PET-OMAD-S (machine-learned potential) predicts that trigonal ordered Pb2SnSe2.5Te0.5 (P3m1, no. 156) ([1-100], [11-20] shear strain component = +1.2%) has an energy relative to the unstrained cell of 0.324 meV/atom and a shear stress of 0.306 GPa.
r2SCAN+D3(BJ) predicts that trigonal ZrP2O6Cl2 (P-3m1, no. 164) has a density of 3.059 g/cm³, a mean distance to the nearest neighbour of 1.651 Å, a lattice constant a of 5.510 Å, a lattice constant c of 6.610 Å and a mean distance from the Cl site to its first shell of neighbours of 1.991 Å.
PBEsol gives hexagonal Sn2InFe3 (P6/mmm, no. 191) (remark: not the ground state) an elastic constant C13 of 53.20 GPa, an elastic constant C33 of 230.1 GPa, an elastic constant C44 of 59.67 GPa, a largest spin moment on one atom of 1.824 μB, an orbital moment of the most magnetic element of 0.069 μB and a Poisson's ratio (Hill average) of 0.262.
HSE06 predicts that tetragonal SnPbO3 (I4/mcm, no. 140) ((001) biaxial strain, ε = +1.5%) has a calculated band gap of 2.9 eV. In experiments on unstrained SnPbO3 (Fd-3m), the band gap is 2.8 eV (powder, UV-vis diffuse reflectance).